Calculated properties

Experimentally, SnNiCoMn (F-43m) has a saturation moment per atom of 1.2 μB (5 K, magnetisation isotherm to 50 kOe).
Q: What does r2SCAN+rVV10 give for quaternary Heusler SnNiCoMn?
A: The maximum magnetic moment on an individual atom is 3.77 μ_B, the saturation magnetization is 1.28 T, the magnitude of the spin polarization at the Fermi level is 31 % and the energy advantage of parallel spin alignment over the best alternative arrangement is 103 meV per magnetic atom.

Q: What does r2SCAN+U give for gadolinium iron borate (space group P3₁21)?
A: The maximum magnetic moment on an individual atom is 6.90 μ_B, the saturation magnetization is 0.00 T and the energy advantage of parallel spin alignment over the best alternative arrangement is -17 meV per magnetic atom.

Q: What does r2SCAN give for Mn2Pd7Au3 (space group Fmmm)?
A: The maximum magnetic moment on an individual atom is 4.27 μ_B, the saturation magnetization is 0.00 T, the magnitude of the spin polarization at the Fermi level is 0.00 % and the energy advantage of parallel spin alignment over the best alternative arrangement is -18 meV per magnetic atom.

Q: What does r2SCAN give for Mn₂TcC (space group Pnma)?
A: The maximum magnetic moment on an individual atom is 2.88 μ_B, the saturation magnetization is 0.00 T, the magnitude of the spin polarization at the Fermi level is 0.00 % and the energy advantage of parallel spin alignment over the best alternative arrangement is -183 meV per magnetic atom.

Q: What does r2SCAN give for MgRu2O6 (space group P42/mnm)?
A: The maximum magnetic moment on an individual atom is 1.26 μ_B, the saturation magnetization is 0.00 T and the energy advantage of parallel spin alignment over the best alternative arrangement is -224 meV per magnetic atom.

Q: What does r2SCAN give for δ-V₂LiO₅?
A: The maximum magnetic moment on an individual atom is 0.35 μ_B, the saturation magnetization is 0.00 T and the energy advantage of parallel spin alignment over the best alternative arrangement is -13 meV per magnetic atom.

Q: What does r2SCAN give for Ca4FeZr4Ge7O28 (space group P1) (remark: the magnetic order is undecided)?
A: The maximum magnetic moment on an individual atom is 2.92 μ_B, the saturation magnetization is 0.08 T and the energy advantage of parallel spin alignment over the best alternative arrangement is 0.0 meV per magnetic atom.

Task: estimate the r2SCAN+rVV10 result for V₃MoO₂₀P₄ (space group P2) (remark: the magnetic order is undecided).
Answer: maximum magnetic moment on an individual atom 0.36 μ_B, saturation magnetization 0.04 T and energy advantage of parallel spin alignment over the best alternative arrangement 0.0 meV per magnetic atom

Task: estimate the r2SCAN+rVV10 result for LiGdCuTe4 (space group P4/nmm) (remark: the magnetic order is undecided).
Answer: maximum magnetic moment on an individual atom 7.06 μ_B, saturation magnetization 0.00 T, magnitude of the spin polarization at the Fermi level 0.00 % and energy advantage of parallel spin alignment over the best alternative arrangement -4 meV per magnetic atom

As measured, MnAlGe (Cu2Sb type, P4/nmm) has an ordered moment of 1.7 μB (for Mn, M(I) site). As measured, MnAlGe (P4/nmm) has a saturation magnetisation of 0.36 T.
Task: estimate the r2SCAN result for manganese aluminum germanide (space group Imm2).
Answer: maximum magnetic moment on an individual atom 2.90 μ_B, saturation magnetization 0.00 T, magnitude of the spin polarization at the Fermi level 0.00 % and energy advantage of parallel spin alignment over the best alternative arrangement -184 meV per magnetic atom

Q: What does r2SCAN give for Fe8Ir (space group I4/mmm)?
A: The maximum magnetic moment on an individual atom is 2.88 μ_B, the saturation magnetization is 2.40 T, the magnitude of the spin polarization at the Fermi level is 52 % and the energy advantage of parallel spin alignment over the best alternative arrangement is 261 meV per magnetic atom.

Q: What does r2SCAN give for UCr₂O₆ (space group P-31m)?
A: The maximum magnetic moment on an individual atom is 2.29 μ_B, the saturation magnetization is 0.00 T and the energy advantage of parallel spin alignment over the best alternative arrangement is -50 meV per magnetic atom.

Task: estimate the r2SCAN result for MnHf (space group Fd-3m) (remark: the magnetic order is undecided).
Answer: maximum magnetic moment on an individual atom 3.18 μ_B, saturation magnetization 0.00 T and magnitude of the spin polarization at the Fermi level 2 %

Task: estimate the r2SCAN result for Pt₁₃Fe₃ (space group Amm2).
Answer: maximum magnetic moment on an individual atom 3.49 μ_B, saturation magnetization 0.74 T, magnitude of the spin polarization at the Fermi level 31 % and energy advantage of parallel spin alignment over the best alternative arrangement 21 meV per magnetic atom

Task: estimate the r2SCAN result for GaNiCe (space group Pnma) (remark: the magnetic order is undecided).
Answer: maximum magnetic moment on an individual atom 0.74 μ_B, saturation magnetization 0.00 T, magnitude of the spin polarization at the Fermi level 0.00 % and energy advantage of parallel spin alignment over the best alternative arrangement -3 meV per magnetic atom

Q: What does r2SCAN+rVV10 give for Ni₃MnGe₂ (space group P2₁/m)?
A: The maximum magnetic moment on an individual atom is 3.57 μ_B, the saturation magnetization is 0.00 T, the magnitude of the spin polarization at the Fermi level is 0.00 % and the energy advantage of parallel spin alignment over the best alternative arrangement is -12 meV per magnetic atom.

Q: What does r2SCAN give for Ga₃Co₂Ti₃ (space group P-62m)?
A: The maximum magnetic moment on an individual atom is 0.90 μ_B, the saturation magnetization is 0.00 T, the magnitude of the spin polarization at the Fermi level is 0.00 % and the energy advantage of parallel spin alignment over the best alternative arrangement is -31 meV per magnetic atom.

Task: estimate the r2SCAN+U result for MgNi7Ge12O32 (space group Cm) (remark: the magnetic order is undecided).
Answer: maximum magnetic moment on an individual atom 1.69 μ_B, saturation magnetization 0.04 T and energy advantage of parallel spin alignment over the best alternative arrangement -2 meV per magnetic atom

Task: estimate the r2SCAN+rVV10 result for cobalt(II) telluride (space group F-43m).
Answer: maximum magnetic moment on an individual atom 2.17 μ_B, saturation magnetization 0.00 T and energy advantage of parallel spin alignment over the best alternative arrangement -194.5 meV per magnetic atom

Q: What does r2SCAN give for Sn₃Ti₁₆CuO₄₀ (space group P1)?
A: The maximum magnetic moment on an individual atom is 1.02 μ_B, the saturation magnetization is 0.00 T, the magnitude of the spin polarization at the Fermi level is 0.00 % and the energy advantage of parallel spin alignment over the best alternative arrangement is -11 meV per magnetic atom.

Task: estimate the r2SCAN result for orthorhombic CaVO3 (space group Pnma).
Answer: maximum magnetic moment on an individual atom 0.82 μ_B, saturation magnetization 0.22 T, magnitude of the spin polarization at the Fermi level 100 % and energy advantage of parallel spin alignment over the best alternative arrangement 5 meV per magnetic atom

Q: What does r2SCAN+rVV10 give for CrSb3C8N8H20F24 (space group P1) (remark: the magnetic order is undecided)?
A: The maximum magnetic moment on an individual atom is 0.84 μ_B, the saturation magnetization is 0.02 T and the energy advantage of parallel spin alignment over the best alternative arrangement is 0.0 meV per magnetic atom.

Task: estimate the r2SCAN+U+rVV10 result for NiRb₂O₂ (space group I4/mmm).
Answer: maximum magnetic moment on an individual atom 1.35 μ_B, saturation magnetization 0.00 T and energy advantage of parallel spin alignment over the best alternative arrangement -4 meV per magnetic atom

Task: estimate the r2SCAN result for Ti2NbZn (space group Fm-3m) (remark: the magnetic order is undecided).
Answer: maximum magnetic moment on an individual atom 0.32 μ_B, saturation magnetization 0.00 T, magnitude of the spin polarization at the Fermi level 0.00 % and energy advantage of parallel spin alignment over the best alternative arrangement -1 meV per magnetic atom